DFT results

PBE0 gives LiTiPtAl [F-43m] (lattice fixed to that of LiTiPtGa) a calculated E_gap of 2.4 eV.

PBEsol gives Mg4RhZn [P4/mmm] a calculated E_gap of 0.0 eV.

rVV10 gives CsHgInBr6 [P312] a calculated E_gap of 2.1 eV.

When Al0.75Ga0.25N (alloy, wurtzite, P63mc) is measured, the band gap is 5.25 eV (film, 300 K, deep-UV photoluminescence). HSE06 predicts that GaAl3N4 [R3m] ((0001) in-plane biaxial strain of +2%, no out-of-plane cell relaxation) has a calculated E_gap of 4.2 eV.

r2SCAN predicts that ScIrGa2 [Cmcm] (+3% [010] uniaxial strain, lateral dimensions fixed) has a calculated E_gap of 0.0 eV.

AM05 gives Ga5SbAs4 [I-4m2] (remark: doubtful: the gap is so narrow that the bands may be crossed or inverted) a calculated E_gap of 0.1 eV.

r2SCAN+D3(BJ)-ATM predicts that ScPdCuGe2 [I-4m2] (-1.2% biaxial strain parallel to (001)) has a calculated E_gap of 0.0 eV.

LDA gives AlIn3P3Sb [Pm] (+2.4% [100] uniaxial strain, lateral dimensions fixed) a calculated E_gap of 0.0 eV.

HISS gives Be3Hg2SSe4 [R3m] a calculated E_gap of 1.2 eV.

HSE06 gives NbIrAgPt [Pmmm] (lattice fixed to that of NbIrRhPt) a calculated E_gap of 0.0 eV.

DD-RSH-CAM+SOC gives Ca2OTe [P4/nmm] a calculated E_gap of 3.1 eV.

evGW0@r2SCAN gives AuP2 [P21/c] a calculated E_gap of 0.3 eV.

r2SCAN gives AgCu2AsTe4 [I-42m] (-0.8% biaxial strain parallel to (001)) a calculated E_gap of 0.0 eV.

Measurements on PbS0.5Se0.5 (alloy, Fm-3m) at ambient pressure find a band gap of 0.33 eV (300 K). r2SCAN gives Pb2SSe [I41/amd] (at 2 GPa) a calculated E_gap of 0.5 eV.

HSE06 predicts that TiNb5Sb2 [P-4m2] has a calculated E_gap of 0.0 eV.

HSE06 predicts that InGa6P7 [R3m] (at 2 GPa) has a calculated E_gap of 1.9 eV.